{"formula": "ordered GaP₀.₅As₀.₅", "sg": "Cm, monoclinic", "case": "(010) plane strained biaxially by +1%", "xc": "r²SCAN", "largest As–ligand distance in the first coordination shell [angstrom]": 2.471, "ε⊥ (normal to the (010) plane) [%]": -0.481}
{"formula": "sodium monoxide", "sg": "P-3m1, trigonal", "lab value": "Na2O (Fm-3m): volume 14.25 Å³/atom (diffraction)", "xc": "MACE-MPA-0 (machine-learned potential)", "volume per atom [Å3/atom]": 17.9}